Simulation summary

Sn4S7Te [R3m] was studied in PBEsol (remark: without LO-TO splitting), where its highest zone-center phonon frequency equals 303 cm⁻¹.

B5AlP4As2 [P3m1] was studied in GFN1-xTB (tight binding), where its volume equals 13.9 Å³ per atom.

Zn2CdTe3 [Cc] (biaxially strained by -1.5% in the (001) plane) was studied in HSE06, where its calculated smallest direct gap equals 1.986 eV.

Ni2ReCa2 [C2/m] was studied in PBEsol+DMFT, where its calculated band gap equals 0.00 eV.

SrBaTe2 [R3m] was studied in sX-LDA, where its calculated band gap equals 2.07 eV.

Al3Fe2Mn [P4/mmm] (at a pressure of 4 GPa) was studied in r²SCAN, where its volume equals 11.9 Å³ per atom.

BiSb3Se6 [Pm] was studied in HSE06+D3(BJ), where its calculated smallest direct gap equals 0.292 eV.

AlB2N3 [P63mc] was studied in PBEsol, where its volume equals 7.4 Å³ per atom.

CdPbS2 [P3m1] (in the PbCdSe2 lattice) was studied in HISS, where its calculated band gap equals 2.33 eV.

HgCd2MgTe4 [P-42m] (at a pressure of 3 GPa) was studied in r²SCAN, where its lowest optical phonon at the zone centre (negative if imaginary) equals 13.24 cm⁻¹.

Within HSE06, Zn2BeMgTe4 [R3m] is found to have a calculated smallest direct gap of 2.583 eV.

Within LDA, Al4Ti [I4/m] is found to have a volume of 15.5 Å³ per atom.

Within optB88-vdW, Pt3Te2Se4 [Cm] is found to have a formation energy of -0.32 eV per atom.

Within HSE06+D3(BJ), Pt2TiS3Se3 [Cm] (biaxially strained by -0.75% in the (001) plane) is found to have a calculated band gap of 1.18 eV.

As measured, SnCdAg2S4 (phase not stated) has a formation enthalpy of -383.3 kJ/mol (298 K). Within PBEsol, stannite SnCdAg2S4 is found to have a formation energy of -0.35 eV per atom.

Al3In2As4Sb [Cm] was studied in MACE-MPA-0 (machine-learned potential) (remark: without LO-TO splitting), where its highest zone-center phonon frequency equals 331 cm⁻¹.

AlZnPSe [R3m] was studied in RPA@r2SCAN, where its formation energy equals -0.85 eV per atom.

Al3ZnTi2 [Cmmm] was studied in TPSS, where its density of states within about 0.2 eV of the Fermi level equals 0.503 states/eV per atom.

Within r²SCAN, RbKSb2F8 [C2] is found to have a formation energy of -2.71 eV per atom.

Within PBEsol, MoSi2-type AlAu2 (biaxially strained by +2% in the (110) plane) is found to have a lowest optical phonon at the zone centre (negative if imaginary) of 70.00 cm⁻¹.

In experiments on unstrained TiN (Fm-3m), the volume is 9.49 Å³/atom (diffraction). Within GFN1-xTB (tight binding), rock-salt TiN [Fm-3m] (+2.4% biaxial strain in the (111) plane) is found to have a volume of 9.4 Å³ per atom.

Experiment gives PdP2 (C2/c) a band gap of 0.65 eV. Within HSE06, PdP2 (palladium diphosphide) [C2/c] is found to have a calculated band gap of 1.01 eV.

AlInMgSe4 [I-4] was studied in PET-OMat-S (machine-learned potential), where its volume equals 28.2 Å³ per atom.

A15 vanadium-gallium [Pm-3n] (biaxially strained by -1.5% in the (001) plane) was studied in PET-MAD-S 1.6 (machine-learned potential), where its energy relative to the unstrained cell equals 1.940 meV/atom and its mean in-plane stress, positive in tension equals -1.772 GPa.

Within PBEsol, V2TaCN2 [Cm] is found to have a bulk modulus of 332 GPa.

ScCo2Ag [P4/mmm] was studied in LDA, where its density of states within about 0.2 eV of the Fermi level equals 1.050 states/eV per atom, its mean Fermi velocity equals 2.248 10⁵ m/s, its spin polarisation near the Fermi level equals -77.57 % and its largest spin moment on one atom equals 0.927 μB.

Pt2PdSrO6 [Cmmm] (biaxially strained by +3% in the (100) plane) was studied in SevenNet-0 (machine-learned potential), where its lowest optical phonon at the zone centre (negative if imaginary) equals 80.73 cm⁻¹.

Within optB88-vdW, NiAl [Pmmn] is found to have a density of states within about 0.2 eV of the Fermi level of 0.491 states/eV per atom and a mean Fermi velocity of 5.124 10⁵ m/s.

Within PBEsol, K3O4F [I4/mmm] is found to have a density of states within about 0.2 eV of the Fermi level of 1.215 states/eV per atom, a shear modulus (Hill average) of 11.95 GPa, a Young's modulus (Hill average) of 31.31 GPa, an elastic constant C11 of 46.71 GPa, an elastic constant C12 of 29.22 GPa and an elastic constant C13 of 10.75 GPa.

Within PBEsol, TiS2 [P42/mnm] (at 2 GPa) (remark: without LO-TO splitting) is found to have a highest zone-center phonon frequency of 415 cm⁻¹.

NbZrHfTe6 [P3m1] (biaxially strained by -0.8% in the (0001) plane) was studied in HSE03, where its calculated band gap equals 0.00 eV.

Within PBEsol, Zn5Sr [F-43m] (remark: doubtful) is found to have a density of states within about 0.2 eV of the Fermi level of 0.445 states/eV per atom.